Simulation summary

At the SevenNet-l3i5+D3(BJ) (machine-learned potential) level, rhombohedral S2 Se4 Zr3 (R3) (at 1.5 GPa) shows a volume of 23 Å³ per atom.
At the PBEsol level, trigonal C4 Mo1 Ta2 W1 (P3m1) shows a volume of 11 Å³ per atom.
According to r2SCAN, rhombohedral Al1 As7 B3 In3 (R3m) has a volume of 21 Å³ per atom.
According to LDA, tetragonal Ca2 S1 Sb2 Sr2 (I4/mmm) has a volume of 31 Å³ per atom.
At the SevenNet-0 (machine-learned potential) level, tetragonal Ag2 In1 O4 (I4_1/a) shows a volume of 12 Å³ per atom.
According to PBEsol, WIr (I41/amd) has a volume of 15 Å³ per atom. Experimentally, WIr (Pmma) has a volume of 14.78 Å³/atom (diffraction).
According to HSE06, Bi2S3 (R-3c) (+0.8% uniaxial strain along [0001]) has a volume of 28 Å³ per atom. In the lab, unstrained Bi2S3 (Pnma) shows a volume of 24.91 Å³/atom (diffraction).
According to vdW-DF3-opt2, Ge4RuP4 (P1) (+3% biaxial strain in the (001) plane) has a volume of 19 Å³ per atom.
According to r2SCAN, Hg3Zn3Se4Te2 (Cm) has a volume of 28 Å³ per atom.
At the MACE-MPA-0 (machine-learned potential) level, tetragonal Ba3 Se6 Ti2 (I4/mmm) shows a volume of 30 Å³ per atom.
According to PBEsol, trigonal Lu2 O2 Te1 (P-3m1) (+0.5% biaxial strain in the (10-10) plane) has a volume of 18 Å³ per atom.
According to LDA, trigonal Ca1 Mg1 O8 S2 (P-3m1) has a volume of 12 Å³ per atom.
According to r2SCAN, monoclinic I4 In1 Na1 Rb2 (P2/m) has a volume of 44 Å³ per atom.
According to PET-OMat-S (machine-learned potential), Zr2Cu2Si2AsP (P4mm) has a volume of 16 Å³ per atom.
At the OFR2 level, cubic Al1 Cu1 Rh1 Sc1 (F-43m) shows a volume of 15 Å³ per atom.
According to BEEF-vdW, tetragonal Ba1 Ni1 Si1 (P4/nmm) has a volume of 27 Å³ per atom.
According to r2SCAN0, Ca3BN3 (P4/mmm) has a volume of 15 Å³ per atom. Experimentally, it has a volume of 14.78 Å³/atom (diffraction).
According to r2SCAN0+SOC, BaSrHgAs2 (Cmc21) has a volume of 30 Å³ per atom.
At the r2SCAN-L level, tetragonal Cu2 In1 Mg1 Zr8 (I4/mmm) shows a volume of 21 Å³ per atom.
According to r2SCAN, Al4BAs3Sb2 (R3m) (at 0.5 GPa) has a volume of 24 Å³ per atom.
At the r2SCAN level, Cs3Rb5Te4 (Pm) shows a volume of 50 Å³ per atom.
At the PET-OMAD-S (machine-learned potential) level, rhombohedral Au1 Cs3 K2 Sb2 (R-3m) shows a volume of 39 Å³ per atom.
According to r2SCAN+SOC, orthorhombic In1 Ti2 (Cmcm) (-2.25% biaxial strain in the (001) plane) has a volume of 18 Å³ per atom.
According to PBEsol, Ta2Ru3In (P4/mmm) has a volume of 16 Å³ per atom.